First-principles data

Within rVV10, HfZrTiTe$_3$S$_3$ (#1) is found to have a cell volume per atom of 26.8 Å³/atom.
Within PBEsol+U, Cu$_2$Te (copper telluride) (#96) is found to have a cell volume per atom of 18.9 Å³/atom.
Within rVV10, GeBrI (#12) is found to have a cell volume per atom of 33.3 Å³/atom.
Au$_2$In$_2$BiSb (gold indium bismuth antimonide) (#115) (biaxially strained by +1% in the (001) plane) was studied in r²SCAN, where its cell volume per atom equals 26.0 Å³/atom.
LaAuO$_2$ (lanthanum gold oxide) (#166) was studied in MACE-MPA-0 (machine-learned potential), where its cell volume per atom equals 19.6 Å³/atom.
δ-AuSn was studied in GGA-PBEsol, where its cell volume per atom equals 22.6 Å³/atom. In experiments on AuSn (P63/mmc), the volume is 22.35 Å³/atom (diffraction).
Within GGA-PBEsol, Sc2InAlN4 (P2/m) (+3.6% uniaxial strain along [100]) is found to have a cell volume per atom of 11.1 Å³/atom.
Ca3In6BiSb2 (C2/m) was studied in r²SCAN, where its cell volume per atom equals 27.3 Å³/atom.
ordered Sn$_{0.25}$Si$_{0.75}$ (#59) (biaxially strained by -2.25% in the (010) plane) was studied in PET-OMat-S (machine-learned potential), where its cell volume per atom equals 23.0 Å³/atom.
intermetallic EuZn (#123) was studied in PET-OMat-S (machine-learned potential), where its cell volume per atom equals 26.3 Å³/atom. When EuZn (Pm-3m) is measured, the volume is 27.61 Å³/atom (diffraction).
LaPdTe (lanthanum palladium telluride) (#187) was studied in r²SCAN, where its cell volume per atom equals 25.6 Å³/atom.
Within MACE-MPA-0 (machine-learned potential), AgAl (Pm) is found to have a cell volume per atom of 16.8 Å³/atom. As measured, AgAl (R-3m) has a volume of 17.18 Å³/atom (diffraction).
Within BEEF-vdW, TiRuAl2 (P-6m2) is found to have a cell volume per atom of 15.4 Å³/atom.
Within PET-MAD-S 1.6 (machine-learned potential), Mg$_2$ZnAs$_2$ (magnesium zinc arsenide) (#156) is found to have a cell volume per atom of 20.1 Å³/atom.
Within MACE-MPA-0 (machine-learned potential), Ca$_2$MnN$_2$ (calcium manganese nitride) (#12) (remark: not the ground state) is found to have a cell volume per atom of 15.3 Å³/atom.
GaAl$_7$N$_4$Sb$_4$ (#160) was studied in PET-OMAD-S (machine-learned potential), where its cell volume per atom equals 17.0 Å³/atom.
Mg7Se2Te5 (R3m) was studied in PBEsol0+SOC, where its cell volume per atom equals 30.8 Å³/atom.
Within r²SCAN, intermetallic CuInAu$_2$Sn$_2$ (#160) is found to have a cell volume per atom of 22.2 Å³/atom.
Within SevenNet-0 (machine-learned potential), Lu3Bi2SbO6 (C2/m) is found to have a cell volume per atom of 17.8 Å³/atom.
Within HSE, IrRh3In4 (Im-3m) is found to have a cell volume per atom of 16.4 Å³/atom.
Within PET-OMat-S (machine-learned potential), Hf6Nb2WIn3 (Cmmm) is found to have a cell volume per atom of 20.8 Å³/atom.
InGa3Te3Se (P3m1) (+1.5% biaxial strain in the (0001) plane) was studied in LDA, where its cell volume per atom equals 29.3 Å³/atom.
Within GGA-PBEsol, ordered Mg$_{0.25}$Zn$_{0.75}$Te (#156) is found to have a cell volume per atom of 29.2 Å³/atom.
In$_4$AlAs$_3$Sb$_2$ (#160) (biaxially strained by -0.75% in the (0001) plane) was studied in GGA-PBEsol, where its cell volume per atom equals 29.3 Å³/atom.